Calculated properties

Q: What does DFT (PBE) give for CK4O6Si in No. 5 (under 8 GPa)?
A: The theoretical Eg (direct) is 3.144 eV.

Task: estimate the HSE06@PBE result for O2SeY2 in No. 164.
Answer: theoretical Eg (direct) 3.410 eV

Task: estimate the GW (G0W0@PBE) result for zinc-blende GeC in F-43m.
Answer: theoretical Eg (direct) 4.355 eV

Task: estimate the GW (G0W0@PBEsol) result for wurtzite AlN in P63mc (+1% uniaxial strain along [0001]).
Answer: theoretical Eg (direct) 5.755 eV
In experiments on unstrained AlN (adamantine, P63mc), the band gap is 6.2 eV (300 K).

Q: What does HSE06@PBE give for Sb2GeO5 in Cmc21?
A: The theoretical Eg (direct) is 3.464 eV.

Q: What does LAK give for TiSiN2O in Cc (-1.2% biaxial strain in the (001) plane)?
A: The theoretical Eg (direct) is 3.104 eV.

Task: estimate the PBE0 result for In2AlP2Sb in Imm2.
Answer: theoretical Eg (direct) 1.626 eV

Q: What does DFT (PBEsol) give for FNZr in No. 216?
A: The theoretical Eg (direct) is 3.761 eV.

Q: What does DFT (PBEsol) give for BiHf2KO6 in No. 38?
A: The theoretical Eg (direct) is 3.889 eV.

Q: What does DFT (PBE) give for RbLuSe2 in R-3m (+6.75% shear strain between [11-20] and [1-100])?
A: The theoretical Eg (direct) is 2.378 eV.

Q: What does WC give for monoclinic HfO2 (+3% (100) biaxial strain)?
A: The theoretical Eg (direct) is 4.041 eV.
In experiments on unstrained HfO2 (monoclinic, P21/c), the smallest direct gap is 5.61 eV (powder, 300 K, diffuse reflectance).

Task: estimate the HSE06@PBE result for ordered Mg0.25Cd0.75O in No. 156 (+0.5% axial strain in the [0001] direction).
Answer: theoretical Eg (direct) 1.436 eV

Q: What does hybrid DFT (HSE06) give for MgO4Se in No. 63?
A: The theoretical Eg (direct) is 5.058 eV.

Task: estimate the HSE06@PBE result for rutile-type O2Si (uniaxial strain ∥ [110]: +2.4%, transverse dimensions constant).
Answer: theoretical Eg (direct) 6.822 eV
In the lab, unstrained O2Si (P42/mnm) shows an optical gap of 8.75 eV (single crystal, 290 K, optical absorption threshold).

Q: What does DFT-LDA give for Pb4SnS3Te2 in I4mm (+3% biaxial strain in the (001) plane, other dimensions held)?
A: The theoretical Eg (direct) is 0.181 eV.

Task: estimate the GW (G0W0@PBEsol) result for AlBN2 in No. 156.
Answer: theoretical Eg (direct) 3.874 eV

Q: What does WC give for ordered In0.25Ga0.25Al0.5P in No. 111 (uniaxial strain ∥ [001]: -3.6%, transverse dimensions constant)?
A: The theoretical Eg (direct) is 1.618 eV.

Q: What does DFT (r2SCAN) give for GeSi5N8 in R-3m?
A: The theoretical Eg (direct) is 3.007 eV.

Q: What does DFT (PBE) give for ordered CdSe0.5Te0.5 in No. 156?
A: The theoretical Eg (direct) is 0.349 eV.

Task: estimate the HSE06@PBE result for ordered Ga0.5Al0.5P0.375As0.625 in No. 6 (-0.8% axial strain in the [010] direction).
Answer: theoretical Eg (direct) 1.879 eV

Task: estimate the PBE0 result for InTe in C2/m (remark: doubtful: the step to a band edge, which was taken from another method's bands, may not hold here).
Answer: theoretical Eg (direct) 1.209 eV
Experiment gives InTe (I4/mcm) a band gap of 0.22 eV (polycrystal, optical absorption).

Task: estimate the HSE06@PBE result for HfLi2O6W in No. 146 (uniaxial strain ∥ [0001]: -4.5%, transverse dimensions constant).
Answer: theoretical Eg (direct) 5.080 eV

Q: What does r2SCAN+D3(BJ) give for wurtzite GaP in P63mc?
A: The theoretical Eg (direct) is 1.778 eV.
As measured, GaP (P63mc) has a band gap of 2.19 eV (nanostructure, film, 10 K, photoluminescence excitation).

Task: estimate the hybrid DFT (HSE06) result for GeO4Ti in No. 216 (same cell size and shape as GeSiO4).
Answer: theoretical Eg (direct) 6.993 eV

Task: estimate the DFT (PBEsol) result for ClLi4N in No. 166.
Answer: theoretical Eg (direct) 1.937 eV

Q: What does hybrid DFT (HSE06) give for CuAu-ordered Ga2SbAs in P-4m2?
A: The theoretical Eg (direct) is 0.387 eV.
Experiment gives GaAs0.5Sb0.5 (alloy, F-43m) a band gap of 0.81 eV.

Q: What does DFT (PBE) give for BrCl5Cs6 in No. 65?
A: The theoretical Eg (direct) is 4.982 eV.

Q: What does DFT (PBE) give for O6Pb2SnZr in No. 123?
A: The theoretical Eg (direct) is 2.497 eV.

Q: What does HSEsol give for Ba2AlNbO6 in P4/mmm?
A: The theoretical Eg (direct) is 1.974 eV.

Q: What does DFT (PBEsol) give for CdZn3O4 in P-43m?
A: The theoretical Eg (direct) is 0.228 eV.
Experiment gives CdZn3O4 (alloy, P63mc) a band gap of 2.46 eV (film, near-band-edge luminescence).

Task: estimate the PBEsol0 result for AlIn2O6Sc in No. 146.
Answer: theoretical Eg (direct) 4.840 eV

Q: What does HSE06@PBE give for ordered Sn0.5Ge0.5O2 in No. 65 (+5.4% shear, axes [001] and [010])?
A: The theoretical Eg (direct) is 2.748 eV.